{"compound": "CdF4Zn", "system": "two-dimensional crystal, uniaxial strain of +2.4% parallel to the shortest primitive vector", "method": "PET-OMat-S (machine-learned potential)", "strain energy E_s [meV per atom]": 1.965, "σ_2D (uniaxial, tensile positive) [N/m]": 0.808}
{"compound": "C2TaW", "space_group": "R-3m", "system": "uniaxial [1-100] strain of -1.2%", "method": "DFT (PBE)", "atomic volume [A^3/atom]": 11}
{"compound": "Ba2ClP", "space_group": "R-3m", "system": "ε_biax = +3% in the (10-10) plane", "method": "DFT (PBEsol)", "lowest Γ-point phonon frequency excluding acoustic modes (imaginary reported as negative) [cm-1]": 65.80}
{"compound": "Hg2Pb2S3Se", "space_group": "P3m1", "method": "PET-OMat-S (machine-learned potential)", "remark": "without LO-TO splitting", "highest optical phonon frequency at Γ [cm-1]": 245}
{"compound": "Mo2N3Ta", "space_group": "P-3m1", "method": "PBE+SOC", "density of states within about 0.4 eV of the Fermi energy [states/eV per atom]": 0.432, "energy relative to the ordered P-6m2 structure [meV per atom]": 1.029}
{"compound": "AsClFeZn", "space_group": "Cm", "method": "PBE+D3(BJ)", "remark": "doubtful", "density of states within about 0.4 eV of the Fermi energy [states/eV per atom]": 0.721}
{"compound": "HfSe10Ti4", "space_group": "P-3m1", "system": "ε_biax = +2.4% in the (0001) plane", "method": "DFT (PBE)", "density of states within about 0.4 eV of the Fermi energy [states/eV per atom]": 0.293}
{"compound": "GeC7", "space_group": "P-43m", "system": "-1% biaxial strain in the (001) plane", "method": "DFT (r2SCAN)", "effective mass of electrons [m_0]": 0.41}
{"compound": "rock-salt AgCl", "space_group": "Fm-3m", "system": "+2.4% biaxial strain in the (111) plane", "method": "DFT (PBEsol)", "remark": "without LO-TO splitting", "highest optical phonon frequency at Γ [cm-1]": 120, "observed": "unstrained AgCl (Fm-3m): highest zone-centre phonon = 105 cm⁻¹ (290 K, far-infrared reflection)"}
{"compound": "Cd2GeLi", "space_group": "F-43m", "system": "in the unit cell of Mg2LiGe", "method": "DFT (PBE)", "density of states within about 0.2 eV of the Fermi energy [states/eV per atom]": 0.414, "mean Fermi velocity ⟨v_F⟩ [10⁵ m/s]": 9.094}
{"compound": "MgNi2P", "space_group": "Pnma", "system": "+0.5% uniaxial strain along [001]", "method": "DFT (PBEsol)", "maximum distance from Ni to its first-shell neighbors [angstrom]": 2.833, "average transverse strain [%]": -0.148}
{"compound": "CoCu", "space_group": "R-3m", "method": "DFT (PBEsol)", "magnetic moment per atom [μ_B/atom]": 0.8}